We ran hybrid DFT (HSE06) on Cs2Al2P2S (C2/m) (-2% equibiaxial strain in (001)) (remark: without LO-TO splitting) and found that its highest-frequency Γ mode without LO–TO splitting is 461 1/cm. We ran SevenNet-0 (machine-learned potential) on HfZr3Pd2 (P4mm) (external pressure of 2 GPa) (remark: without LO-TO splitting) and found that its highest-frequency Γ mode without LO–TO splitting is 206 1/cm. When MoZr3STe7 (P3m1) is calculated with r²SCAN+rVV10 (remark: without LO-TO splitting), the highest-frequency Γ mode without LO–TO splitting is 290 1/cm. When Ca2PtAuP2 (P-6m2) (+4.5% equibiaxial strain in (001)) is calculated with DFT (r2SCAN) (remark: without LO-TO splitting), the highest-frequency Γ mode without LO–TO splitting is 298 1/cm. When Sc2TiGaC (P4/mmm) is calculated with DFT (r2SCAN) (remark: without LO-TO splitting), the highest-frequency Γ mode without LO–TO splitting is 615 1/cm. When 1:2 ordered perovskite Ba3MgTa2O9 is calculated with DFT (PBEsol) (remark: without LO-TO splitting), the highest-frequency Γ mode without LO–TO splitting is 810 1/cm. We ran r²SCAN+D3(BJ)-ATM on RbLuO2 (P6_3/mmc) (remark: without LO-TO splitting) and found that its highest-frequency Γ mode without LO–TO splitting is 505 1/cm. We ran rVV10 on α-GaTe (under uniaxial strain of +4.5% in the [010] direction) (remark: without LO-TO splitting) and found that its highest-frequency Γ mode without LO–TO splitting is 256 1/cm. As measured, unstrained GaTe (monoclinic layered, C2/m) has a highest zone-centre phonon of 280 cm⁻¹ (300 K, Raman spectroscopy). When SrPbCdO2ICl (Cm) is calculated with MACE-MPA-0 (machine-learned potential) (remark: without LO-TO splitting), the highest-frequency Γ mode without LO–TO splitting is 467 1/cm. When LaFe2Si2 (I4/mmm) is calculated with hybrid DFT (HSE06) (remark: without LO-TO splitting), the highest-frequency Γ mode without LO–TO splitting is 443 1/cm. When BaAu2Sn2 (I4/mmm) (on the lattice of BaAu2Ga2) is calculated with SOGGA (remark: without LO-TO splitting), the highest-frequency Γ mode without LO–TO splitting is 198 1/cm. We ran DFT (PBEsol) on chalcopyrite ZnSiP2 (I-42d) (at 2.5 GPa) (remark: without LO-TO splitting) and found that its highest-frequency Γ mode without LO–TO splitting is 499 1/cm. Experiment gives ZnSiP2 (I-42d) at ambient pressure a highest zone-centre phonon of 494 cm⁻¹ (optical phonon spectroscopy). When TiTe (I41md) is calculated with MACE-MPA-0 (machine-learned potential) (remark: without LO-TO splitting), the highest-frequency Γ mode without LO–TO splitting is 197 1/cm. We ran PET-OMat-S (machine-learned potential) on TaAu (Cmcm) (remark: without LO-TO splitting) and found that its highest-frequency Γ mode without LO–TO splitting is 174 1/cm. When Cu2Ga2Se3S (C2) (external pressure of 4 GPa) is calculated with DFT (PBEsol) (remark: without LO-TO splitting), the highest-frequency Γ mode without LO–TO splitting is 350 1/cm. When WB2 (R-3m) is calculated with DFT (r2SCAN) (remark: without LO-TO splitting), the highest-frequency Γ mode without LO–TO splitting is 916 1/cm. We ran optB88-vdW on La3CoSb (Pm-3m) (remark: without LO-TO splitting) and found that its highest-frequency Γ mode without LO–TO splitting is 141 1/cm. We ran DFT (PBEsol) on Pb2ZnSSe2 (Imm2) (remark: without LO-TO splitting) and found that its highest-frequency Γ mode without LO–TO splitting is 274 1/cm. When wolframite-type NiMoO4 (P2/c) (-1% biaxial strain in the (010) plane) is calculated with hybrid DFT (HSE06) (remark: not the ground state; without LO-TO splitting), the highest-frequency Γ mode without LO–TO splitting is 907 1/cm. When unstrained NiMoO4 (P2/c) is measured, the highest zone-centre phonon is 852 cm⁻¹ (polycrystal, 295 K, Raman spectroscopy). We ran DFT (PBEsol) on NaVCl6 (R-3) (remark: without LO-TO splitting) and found that its highest-frequency Γ mode without LO–TO splitting is 340 1/cm. When Ta2Ti3Ge (R-3m) is calculated with MACE-MPA-0 (machine-learned potential) (remark: without LO-TO splitting), the highest-frequency Γ mode without LO–TO splitting is 289 1/cm. When La2Zn2PSbO2 (P4mm) is calculated with GAM (remark: without LO-TO splitting), the highest-frequency Γ mode without LO–TO splitting is 389 1/cm. When HfMoGe2 (R-3m) is calculated with PET-MAD-S 1.6 (machine-learned potential) (remark: without LO-TO splitting), the highest-frequency Γ mode without LO–TO splitting is 246 1/cm. We ran DFT (r2SCAN) on Fe2Pd4CuPt (Cmmm) (external pressure of 12 GPa) (remark: without LO-TO splitting) and found that its highest-frequency Γ mode without LO–TO splitting is 272 1/cm.